Simulation summary

[r²SCAN] orthorhombic Pd₃Se (space group No. 63): calculated band gap = 0.00 eV
[rVV10] orthorhombic BrClFH₃Sn (space group No. 62): volume = 20.2 Å³ per atom
[MACE-MPA-0+D3(BJ) (machine-learned potential)] monoclinic F₆NNbO₂ (space group No. 12), at a pressure of 1 GPa (remark: doubtful: it relaxed to a cell whose proportions differ from the given one's by over 8%): volume = 13.8 Å³ per atom
[LDA] tetragonal Li₂CN₂ (lithium carbodiimide) (space group No. 139), under biaxial strain of +1% in the (001) plane, other dimensions fixed: lowest optical phonon at the zone centre (negative if imaginary) = 292.4 cm⁻¹, mean electronic relative permittivity = 2.813, long-wavelength refractive index (mean over directions) = 1.677, birefringence (extraordinary less ordinary index) = 0.458
[GGA-PBEsol] tetragonal Ba₂O₆ScSn (space group No. 123), P4/mmm ordered phase, 67% dissimilar pairs: density of states within about 0.4 eV of the Fermi level = 0.714 states/eV per atom, energy relative to the Fm-3m order = 10.76 meV/atom
[MN12-SX] cubic Cs₃HO₄S (space group No. 215): calculated smallest direct gap = 3.323 eV, hole mass (harmonic mean over directions) = 0.664 m_e
[PET-MAD-S 1.6 (machine-learned potential)] monoclinic Au₄Zn₃Zr₂ (space group No. 12): volume = 17.7 Å³ per atom
[r2SCAN+SOC] tetragonal AlCuNi₂ (space group No. 123): density of states within about 0.2 eV of the Fermi level = 0.258 states/eV per atom
[PET-OMat-S (machine-learned potential)] monoclinic As₂Nb₃P₂Ta (space group No. 5): volume = 17.0 Å³ per atom
[MACE-MPA-0 (machine-learned potential)] cubic CGd₃Sn (space group No. 221): volume = 24.4 Å³ per atom
[WC] CsK2AsO4 (space group I-42m) (remark: doubtful): hole mass (harmonic mean over directions) = 3.725 m_e
[GGA-PBEsol] wurtzite zinc(II) sulfide: volume = 19.2 Å³ per atom; vs lab value: volume 19.81 Å³/atom (diffraction)
[rVV10] monoclinic C₆HI₂N₃O₆ (space group No. 5), at a pressure of 1.5 GPa: volume = 13.8 Å³ per atom
[CHGNet 0.3.0 (machine-learned potential)] rhombohedral AlFe₄Si₂V (space group No. 160), under uniaxial strain of -0.8% in the [0001] direction: energy relative to the unstrained cell = 0.457 meV/atom, uniaxial stress, positive in tension = -1.589 GPa
[MEAM (force field)] trigonal SiC (silicon carbide) (space group No. 156), under biaxial strain of +2% in the (11-20) plane: volume = 10.6 Å³ per atom; vs lab value: unstrained SiC (27-layer polytype, R3m): volume 10.34 Å³/atom (diffraction)
[revTPSS] rhombohedral Ge₆Si₅Sn₃ (space group No. 160): calculated band gap = 0.00 eV